{"formula": "CeNBr", "sg": "P4/nmm, tetragonal", "xc": "r2SCAN+rVV10", "calculated E_g [eV]": 1.6}
{"formula": "Tl3AgI4", "sg": "I-43m, cubic", "xc": "HSE06 hybrid DFT", "calculated E_g [eV]": 2.4}
{"formula": "Cs2AgGaF6", "sg": "R-3m, rhombohedral", "xc": "HSE06 hybrid DFT", "calculated E_g [eV]": 5.0}
{"formula": "TbTl3", "sg": "Pm-3m, cubic", "xc": "DFT (PBEsol)", "mean linear thermal expansion coefficient at 300 K (full QHA, PBEsol) [ppm/°C]": 23.4, "magnitude ratio of negative to positive mode contributions to the CTE at 300 K (PBEsol) [%]": 0.0, "adiabatic temperature rise per unit pressure at 300 K (PBEsol) [K/GPa]": 10.9}
{"formula": "magnesium metagermanate (MgGeO3)", "sg": "Pbca, orthorhombic", "expt.": "optical gap 5.68 eV (polycrystal, 295 K, diffuse reflectance)", "xc": "HSE06 hybrid DFT", "calculated E_g [eV]": 5.0}
{"formula": "Bi2InAlSe6", "sg": "R3m", "xc": "r2SCAN+rVV10", "calculated E_g [eV]": 1.0}
{"formula": "Pd2Cu3Zn4In", "sg": "R-3m", "xc": "a learned potential, Reuss's bound at 300 K, on a structure that the potential relaxed and DFT didn't", "Reuss bulk modulus at 300 K from a machine-learning interatomic potential [GPa]": 120.6}
{"formula": "CsScSe2", "sg": "R-3m, rhombohedral", "xc": "r2SCAN+rVV10", "crystallographic density D_x [g cm⁻³]": 4.85, "energy relative to the most stable decomposition products [meV/atom]": -28, "cohesive energy per atom [eV/atom]": 4.46}